| compound | symmetry | case | method | remark | result | lab value |
|---|---|---|---|---|---|---|
| As4 Pd1 Pt1 | P21/c | - | DFT (PBEsol) | - | mass per unit volume 9.315 g/cc; average nearest-neighbor distance 2.453 angstrom; unit-cell parameter a 5.985 angstrom; length of lattice vector b 5.985 angstrom; cell length c 5.984 angstrom; lattice angle β of the conventional cell 90.12 ° | - |
| C1 Hf2 N2 Zr1 | P3m1 | - | DFT (r2SCAN) | - | computed band gap Eg 0.00 eV | - |
| H4 Li2 Mg1 | I4/mmm | - | GW (G0W0 from r²SCAN) | - | computed band gap Eg 4.72 eV | - |
| Cr1 Fe4 Pd1 | F-43m | - | HSEsol | - | D(E) averaged from about 0.2 eV below to about 0.2 eV above EF 0.232 states/eV per atom; spin polarisation in the vicinity of the Fermi level 11.87 %; largest local magnetic moment (spin contribution) 3.804 μB | - |
| half-Heusler HfIrBi | - | - | PET-OMAD-S (machine-learned potential) | - | V/N 21.7 Å^3/atom | - |
| Hg3 I2 Te2 | I213 | - | B3LYP | - | computed band gap Eg 2.77 eV | Hg3 I2 Te2 (C2/c): band gap = 1.93 eV (direct) |
| Ir1 Rh1 W2 | Cmmm | - | DFT-LDA | - | D(E) averaged from about 0.2 eV below to about 0.2 eV above EF 0.477 states/eV per atom; mean carrier speed at the Fermi energy 6.882 10⁵ m/s | - |
| Hf4 Pd1 Pt1 | P4/mmm | +2.4% uniaxial deformation along [001] | TM | - | V/N 19.0 Å^3/atom | - |
| Ge1 Mg1 Rb2 Te4 | I-42m | -1.6% (100) biaxial strain | DFT (r2SCAN) | without LO-TO splitting | top zone-centre optical mode 272 cm⁻¹ | - |
| 2H-niobium diselenide | - | - | rVV10 | - | D(E) averaged from about 0.2 eV below to about 0.2 eV above EF 1.012 states/eV per atom | - |
| I1 O6 Sr2 Tl1 | R3 | - | r²SCAN+D3(BJ) | - | V/N 16.8 Å^3/atom | - |
| C1 Sc1 Y1 | P2/m | +2.4% uniaxial deformation along [010] | HISS+SOC | - | D(E) averaged from about 0.2 eV below to about 0.2 eV above EF 0.294 states/eV per atom; elastic strain energy 6.335 meV/atom; uniaxial stress (+ tensile, − compressive) 4.205 GPa | - |
| Co5 Ni1 | P2/m | - | PET-OMat-S (machine-learned potential) | - | formation energy from the elements 0.01 eV atom⁻¹ | - |
| N2 Se1 Ti2 | P-3m1 | in the unit cell of Zr2N2Se | r²SCAN+rVV10 | - | D(E) averaged from about 0.2 eV below to about 0.2 eV above EF 0.232 states/eV per atom | - |
| Ba3Hf2TiO9 | P-3m1 | - | DFT (r2SCAN) | - | electron effective mass 0.77 m_e | - |
| monoclinic copper germanium sulfide | Cc | - | PET-MAD-S 1.6 (machine-learned potential) | - | frequency of the lowest Γ-point optical mode (negative values denote imaginary frequencies) 61.58 cm⁻¹ | - |
| Co1 Ni1 Zn1 Zr1 | F-43m | +0.5% uniaxial deformation along [111] | DFT (r2SCAN) | - | unit-cell parameter a 6.022 angstrom; mass per unit volume 8.341 g/cc; average nearest-neighbor distance 2.603 angstrom; distance from zinc to the closest atom in its first coordination shell 2.602 angstrom; maximum distance from Zn to its first-shell neighbors 2.623 angstrom; mean ε_trans -0.147 % | - |
| Co4 Cu3 Ge2 | P-3m1 | - | DFT (r2SCAN) | doubtful | bulk elastic modulus 174 GPa | - |
| As2 Ge2 Sc1 Zr1 | P4mm | - | hybrid DFT (HSE06) | without LO-TO splitting | top zone-centre optical mode 244 cm⁻¹ | - |
| Bi2 Ge1 Se4 | R3m | - | DFT (r2SCAN) | - | computed band gap Eg 0.31 eV | - |
| barium gadolinium tantalate | Fm-3m | in the unit cell of Ba2ScTaO6 | r²SCAN-L | - | computed band gap Eg 3.17 eV | - |
| La1 Re1 Si2 | Cmcm | - | hybrid DFT (HSE06) | - | formation energy from the elements -0.59 eV atom⁻¹ | - |
| Rh3 Ta1 Ti2 | P4/mmm | - | DFT (PBEsol) | - | V/N 14.7 Å^3/atom | - |
| Mo1 Re1 V2 | F-43m | in the unit cell of V2MoCr | MACE-MPA-0 (machine-learned potential) | without LO-TO splitting | top zone-centre optical mode 326 cm⁻¹ | - |
| BaAl2O4 | C2 | -1.2% uniaxial strain along [001] | DFT (r2SCAN) | doubtful | static dielectric constant ε0 15.3 | - |
| barium zincate | P3121 | [1-100] axis strained by -3%, remaining dimensions unchanged | DFT (r2SCAN) | - | elastic strain energy 6.795 meV/atom; uniaxial stress (+ tensile, − compressive) -4.434 GPa | - |
| RbTlSn2Cl6 | R3 | on the lattice of RbTlPb2Cl6 | DFT (r2SCAN) | - | frequency of the lowest Γ-point optical mode (negative values denote imaginary frequencies) 33.93 cm⁻¹ | - |
| bcc molybdenum | - | -3% uniaxial deformation along [001] | AM05 | - | V/N 15.0 Å^3/atom | unstrained Mo (Im-3m): volume = 15.58 Å³/atom (diffraction) |
| Ga2 Na2 O1 Se3 | C2 | - | hybrid DFT (HSE06) | without LO-TO splitting | top zone-centre optical mode 630 cm⁻¹ | - |
| As1 K2 P1 Zn2 | P-6m2 | - | DFT (PBEsol) | - | computed Eg^dir 0.548 eV | - |
| K2 Li2 S1 Se1 | P4mm | - | DFT (r2SCAN) | - | V/N 22.9 Å^3/atom | - |
| Cl4 Hg1 Pb1 Tl2 | C2/m | -3% (100) biaxial strain | DFT (r2SCAN) | - | computed Eg^dir 2.755 eV | - |